Simulation summary

Q: What does r²SCAN give for Ru$_{7}$Ni$_{3}$ (No. 187)?
A: The electronic DOS in a window of about ±0.2 eV centered on the Fermi energy is 1.008 states/eV per atom.

Q: What does MS1 give for L12 FePd$_{3}$ (No. 221) (no spin)?
A: The electronic DOS in a window of about ±0.4 eV centered on the Fermi energy is 2.170 states/eV per atom and the energy difference E − E(FM start) is 2171 meV per Fe atom.

Q: What does MS0 give for YPt$_{2}$Sb (No. 194)?
A: The V/N is 20 Å³/atom.

Q: What does HSE06 give for CsLuTe$_{2}$ (No. 194)?
A: The V/N is 38 Å³/atom.

Q: What does HSE06 give for NaLi$_{2}$MoO$_{4}$ (No. 113)?
A: The calculated band-gap energy is 0.0 eV.

Q: What does r²SCAN+rVV10 give for Ca$_{2}$PtNi$_{3}$ (No. 166)?
A: The E$_{f}$ is -0.4 eV/atom.

Task: estimate the r²SCAN result for Ta$_{6}$WSi (No. 200).
Answer: E$_{f}$ -0.2 eV/atom

Task: estimate the HSE06 result for Rb2PdH6 (Fm-3m) (+0.5% biaxial strain in the (001) plane).
Answer: calculated band-gap energy 4.5 eV

Task: estimate the LDA result for CBrAs (No. 160) (-1% biaxial strain in the (0001) plane) (remark: doubtful).
Answer: effective mass of electrons 0.76 mₑ

Task: estimate the r²SCAN result for Ta2WMoN4 (P3m1) (at 2 GPa).
Answer: electronic DOS in a window of about ±0.2 eV centered on the Fermi energy 0.291 states/eV per atom

Task: estimate the GGA-PBEsol result for RuFeIr$_{4}$ (No. 47).
Answer: a 2.682 Å, cell parameter along the b axis 3.768 Å, lattice parameter c 8.005 Å, mass density 19.01 g/cc and mean nearest-neighbour (NN) spacing 2.633 Å

Q: What does PBEsol+SOC give for A15 V3Au (Pm-3n)?
A: The electronic DOS in a window of about ±0.2 eV centered on the Fermi energy is 1.780 states/eV per atom.

Task: estimate the GGA-PBEsol result for ZrIrCo4 (F-43m) (+0.5% uniaxial strain along [001]).
Answer: V/N 12 Å³/atom

Q: What does vdW-DF3-opt1 give for KGaSe$_{2}$ (No. 122) (on the lattice of KInSe2) (remark: doubtful: it relaxed to a cell whose proportions differ from the given one's by over 8%)?
A: The calculated lowest direct bandgap is 1.360 eV.

Q: What does GGA-PBEsol give for monoclinic aluminum niobate (No. 12) (-0.75% uniaxial strain along [010]) (remark: doubtful)?
A: The effective mass of electrons is 1.31 mₑ.

Q: What does PBEsol+D3(BJ)+U+SOC give for ordered CsBaAs$_{0.5}$Sb$_{0.5}$ (No. 99)?
A: The hole effective mass (harmonic mean over directions) is 0.833 mₑ.

Task: estimate the GGA-PBEsol result for YZnSn (P63/mmc) (-0.5% biaxial strain in the (0001) plane).
Answer: electronic DOS in a window of about ±0.2 eV centered on the Fermi energy 0.448 states/eV per atom and average of the two in-plane principal stresses (tension taken as positive) -0.707 GPa

Q: What does GGA-PBEsol give for lead iron tantalate (No. 123) (-1.2% biaxial strain in the (110) plane) (remark: not the ground state)?
A: The electronic DOS in a window of about ±0.2 eV centered on the Fermi energy is 0.319 states/eV per atom, the electron spin polarization in an energy window around E$_{F}$ is -52.13 % and the maximum spin magnetic moment on a single atom is 2.961 μB.
Experimentally, unstrained Pb2FeTaO6 (alloy, R3m) has an ordered moment of 3.08 μB (for Fe, 10 K, neutron powder diffraction).

Q: What does PBEsol+D3(BJ) give for A7 P (R-3m)?
A: The electronic DOS in a window of about ±0.2 eV centered on the Fermi energy is 0.244 states/eV per atom and the average v$_{F}$ is 9.685 10⁵ m/s.

Task: estimate the PET-MAD-S 1.6 (machine-learned potential) result for ordered Sn$_{0.25}$Ge$_{0.125}$Si$_{0.625}$ (No. 1).
Answer: V/N 24 Å³/atom

Task: estimate the MACE-MPA-0 (machine-learned potential) result for Bi2PbO5 (Cmc21).
Answer: bulk modulus 34 GPa

Task: estimate the GGA-PBEsol result for cesium hexafluorosilicate (No. 225).
Answer: V/N 19 Å³/atom
Experiment gives it a volume of 19.52 Å³/atom (diffraction).

Q: What does v2-sregTM give for Lu2CoCuO6 (R-3)?
A: The magnetization M is 0.2 Bohr magnetons per atom.

Q: What does GLLB-SC give for MgHgZnSe3 (Imm2) (on the lattice of MgHgZnS3)?
A: The calculated lowest direct bandgap is 1.998 eV.